Simulation summary

With r²SCAN, we obtain for monoclinic BaBeTe<sub>2</sub> (C2/c, monoclinic) an average volume per atom of 32 Å^3/atom.
With r²SCAN, we obtain for tetragonal Ca<sub>3</sub>Ta<sub>2</sub>Si (P4/nmm, tetragonal) an average volume per atom of 27 Å^3/atom.
With r²SCAN, we obtain for orthorhombic FeCo<sub>2</sub>Ni<sub>3</sub>Pt<sub>3</sub> (Imm2, orthorhombic) an average volume per atom of 13 Å^3/atom.
With HSE06+D3, we obtain for trigonal ZnGaNOF<sub>6</sub> (P3, trigonal) an average volume per atom of 14 Å^3/atom.
With r2SCAN+rVV10, we obtain for tetragonal HfRu<sub>2</sub>Ir<sub>2</sub>Ga<sub>3</sub> (I-42d, tetragonal) an average volume per atom of 14 Å^3/atom.
With r²SCAN, we obtain for tetragonal Cs<sub>3</sub>RbPb<sub>2</sub>Si<sub>2</sub> (I-4c2, tetragonal) an average volume per atom of 43 Å^3/atom.
Calculations on SrCaIn4Sb2As2 (P21/m) with HSE06+D3 yield an average volume per atom of 27 Å^3/atom.
With r2SCAN+rVV10, we obtain for triclinic CaCo<sub>4</sub>Sn<sub>2</sub>Sb<sub>10</sub> (P1, triclinic) an average volume per atom of 22 Å^3/atom.
Measurements on NaCuO2 (C2/m) find a volume of 11.44 Å³/atom (diffraction). With r2SCAN+U, we obtain for monoclinic NaCuO<sub>2</sub> (P2<sub>1</sub>/c, monoclinic) an average volume per atom of 11 Å^3/atom.
With r²SCAN, we obtain for monoclinic Tm<sub>3</sub>O<sub>4</sub>F (C2/c, monoclinic) an average volume per atom of 13 Å^3/atom.
With r²SCAN, we obtain for alpha-Rh<sub>2</sub>As an average volume per atom of 15 Å^3/atom.
Calculations on Ru4ZnSi3 (P4/nbm) with r²SCAN yield an average volume per atom of 13 Å^3/atom.
Calculations on triclinic SrCdSn<sub>2</sub>O<sub>6</sub> (P-1, triclinic) with HSE yield an average volume per atom of 14 Å^3/atom.
Calculations on orthorhombic KNi<sub>2</sub>CoO<sub>6</sub> (Cmcm, orthorhombic) with r2SCAN+U yield an average volume per atom of 13 Å^3/atom.
With r²SCAN, we obtain for monoclinic TiNbO<sub>3</sub>N (P2<sub>1</sub>, monoclinic) an average volume per atom of 10 Å^3/atom.
Calculations on Li4H2Te3 (P-3m1) with r2SCAN+D4 yield an average volume per atom of 23 Å^3/atom.